Calculated properties

rev-vdW-DF2 predicts that tetragonal KInSe2 (I-4m2, No. 119) has a calculated min. direct gap of 0.960 eV. Experiment gives KInSe2 (C2/c) a band gap of 2.71 eV (film, UV/visible spectroscopy).